CHGNet 0.3.0+D3(BJ) (machine-learned potential) gives Rb12IClBr10 (space group C2/m) (under 3 GPa pressure) a mean atomic volume of 31.1 Å^3/atom.

PET-MAD-S 1.6 (machine-learned potential) predicts that ScVSi2 (space group Pmn21) (+2% biaxial strain in the (001) plane) has a mean atomic volume of 15.7 Å^3/atom.

PET-MAD-S 1.6 (machine-learned potential) predicts that TaHfC2 (space group R-3m) has a mean atomic volume of 11.7 Å^3/atom.

vdW-DF-cx predicts that ordered Mg0.5Zn0.5Se (space group P3m1) (-1.6% isotropic strain within the (0001) plane) has a mean atomic volume of 24.7 Å^3/atom.

DFT (r2SCAN) predicts that Zr2GeSiO8 (space group I-4) has a mean atomic volume of 10.2 Å^3/atom.

As measured, In2Si2O7 (C2/m) has a volume of 11.89 Å³/atom (300 K, diffraction). DFT (LDA) gives In2Si2O7 (space group C2/m) a mean atomic volume of 11.7 Å^3/atom.

DFT-PBEsol gives Pb2ScTaO6 (space group Amm2) a mean atomic volume of 13.6 Å^3/atom.

AM05 predicts that MgCuO2 (space group P-6m2) has a mean atomic volume of 10.9 Å^3/atom.

Measurements on TiN (Fm-3m) at ambient pressure find a volume of 9.49 Å³/atom (diffraction). DFT (LDA) predicts that rock-salt TiN (space group Fm-3m) (under 10 GPa pressure) has a mean atomic volume of 8.8 Å^3/atom.

DFT-PBE gives ordered Ga0.2Al0.8Sb (space group Cm) (-1.2% isotropic strain within the (100) plane) a mean atomic volume of 29.7 Å^3/atom.

rigid-ion Morse (force field) predicts that Mg2ZnO3 (space group Immm) (+1.5% isotropic strain within the (001) plane) has a mean atomic volume of 9.6 Å^3/atom.

PET-OMAD-S (machine-learned potential) gives 312 MAX phase Ti3C2Ge (-0.8% isotropic strain within the (0001) plane) a mean atomic volume of 11.9 Å^3/atom.

rev-vdW-DF2 predicts that GeIn3SbSe7 (space group P3m1) has a mean atomic volume of 25.4 Å^3/atom.

Measurements on unstrained HfB2 (P6/mmm) find a volume of 9.90 Å³/atom (diffraction). DFT (LDA) predicts that AlB2-type HfB2 (space group P6/mmm) (-1.6% strain applied along the [0001] axis) has a mean atomic volume of 9.4 Å^3/atom.

PBE+D3(BJ) predicts that Ga2AlB3N6 (space group Amm2) (under 1.5 GPa pressure) has a mean atomic volume of 11.1 Å^3/atom.

SevenNet-0 (machine-learned potential) gives Mo2IrCu (space group Pmm2) (under 8 GPa pressure) a mean atomic volume of 14.0 Å^3/atom.